Computed values

the study of adsorption in HSE06 (starting from r²SCAN's structures) gives the (211) face of pyrochlore Zr2Gd2O7 a HSE06 adsorption energy of CO of -0.47 eV. r²SCAN+rVV10 predicts that the (10-2) face of RhBi7Br8 (P21/c, No. 14) has a surface formation energy of 0.20 J/m^2. DFT (r2SCAN) predicts that Pd4RbSe2 (Cmmm, No. 65) has a magnetic moment per atom of 0.00 μB/atom. DFT (r2SCAN) gives the (112) face of MoZrN2 (Pnma, No. 62) a surface formation energy of 2.01 J/m^2. hybrid DFT (HSE06) gives a neutral vacancy on the oxygen sublattice in ordered Mg0.75Cd0.25O (Pmn21, No. 31) (O-rich chemical potentials) a defect formation enthalpy ΔH_f of 4.82 eV. DFT (r2SCAN) predicts that BiAgS2 (R-3m, No. 166) has an absolute CBM offset between spin channels of 0.00 eV, an energy separation to the next conduction band at the CBM of 1.95 eV, a smallest separation ΔE_min to the next band for near-edge hole states of 0.60 eV, a hole effective mass in the lightest direction of 0.30 m0, a maximum eigenvalue of the hole effective-mass tensor of 0.35 m0 and an abs(E_v↑ − E_v↓) of 0.00 eV. As measured, As2SeS2 (amorphous) has an optical gap of 1.79 eV (298 K, glass; edge at 15% transmission, 0.178 cm thick (absorption about 8 cm-1), optical transmission). hybrid DFT (HSE06) gives As2SeS2 (P21/c, No. 14) a calculated band gap of 1.83 eV. DFT (r2SCAN) gives the (1-10) face of Ga2Mn (P-1, No. 2) a surface formation energy of 0.87 J/m^2. When RhHf (Pm-3m) is measured, the volume is 16.80 Å³/atom (diffraction). DFT (r2SCAN) gives RhHf (Pm-3m, No. 221) an average volume per atom of 17.2 Å³ per atom. hybrid DFT (HSE06) gives Ga9Ba19N9 (C2/m, No. 12) a calculated band gap of 0.00 eV. r²SCAN+rVV10 predicts that Zn3IrBa (Imma, No. 74) has a magnetic moment per atom of 0.00 μB/atom. DFT (r2SCAN) predicts that the (11-23) face of SnMgO3 (R3c, No. 161) (remark: may be polar) has a surface formation energy of 2.01 J/m^2. DFT (r2SCAN) predicts that arsenopyrite-type RhSb2 has a calculated band gap of 0.06 eV. DFT (r2SCAN) gives the (112) surface of La2Pd5Ge2 (P4/mmm) an electron work function of 3.88 eV. TASK predicts that ScYSrTe4 (Pnma, No. 62) has a calculated energy difference ΔE_g between the smallest direct and fundamental band gaps in TASK of 0.00 eV. r²SCAN+rVV10 predicts that Zr2Y3Sb3 (P63/mcm, No. 193) has a shear modulus of 52 GPa and a Young modulus of 131 GPa. B3LYP gives Ca3ZnZr4(AsO4)8 (I-42m) a crystallographic density D_x of 4.63 g/cc and a signed distance to the hull of all other phases (positive above) of 51 meV/atom. DFT (r2SCAN) predicts that Al2TeS2 (I41md, No. 109) has a heat of formation of -1.03 eV atom⁻¹. DFT (r2SCAN) predicts that β-Zn3P2O8 has a compression modulus of 89 GPa. r²SCAN+U predicts that langasite TaFe3Ba3Si2O14 has a crystal elongation from the Wulff construction of 1.19, a flatness of the Wulff construction of 1, a mean surface energy of the equilibrium morphology of 1.01 J/m^2 and a formation energy ΔE_f for a 5 nm crystallite of -2.701 eV atom⁻¹. the study of doping limits (r²SCAN, against HSE06's band edges) gives CdSiP2 chalcopyrite a p-type Fermi level limit above E_v of -0.07 eV, a depth of the n-type pinning level below the bottom of the conduction band of -0.09 eV and a doping limit (lesser of n-type and p-type) of -0.09 eV. r²SCAN+rVV10 gives SrGaGeH (P3m1) a crystallographic density D_x of 5.08 g/cc, a signed distance to the hull of all other phases (positive above) of -51 meV/atom and a cohesive energy per atom of 3.45 eV atom⁻¹. DFT (r2SCAN) gives AlZnMg14 (P-6m2, No. 187) a compression modulus of 43 GPa. hybrid DFT (HSE06) gives Ca4B6O13 (I-43m, No. 217) a magnetic moment per atom of 0.00 μB/atom. DFT (r2SCAN) predicts that ordered Hf0.5Zr2.5N2 (C2/m, No. 12) has a heat of formation of -1.56 eV atom⁻¹. Experimentally, RhY (Pm-3m) has a volume of 19.77 Å³/atom (diffraction). DFT (r2SCAN) predicts that B2 RhY has an average volume per atom of 19.9 Å³ per atom. DFT (r2SCAN) predicts that a neutral vacancy on the zirconium sublattice in Ti2ZrO6 (P1, No. 1) (Zr-rich chemical potentials) has a defect formation enthalpy ΔH_f of 14.41 eV. r²SCANh gives Pd8PbCa7Te8O48 (P-3, No. 147) an electronic contribution to the dielectric constant of 4.52. DFT (r2SCAN) gives Ni3MgSi2 (P63/mmc, No. 194) an average volume per atom of 12.2 Å³ per atom. r²SCAN+rVV10 gives LuLiS2 (R-3m, No. 166) an electron effective mass m* of 0.44 m0. r²SCAN+U gives the (100) surface of LiFeO2 (P41212) an ionization potential of 5.62 eV. r²SCAN+rVV10 predicts that the (01-12) face of Sc2C (P-3m1, No. 164) has a surface formation energy of 1.40 J/m^2.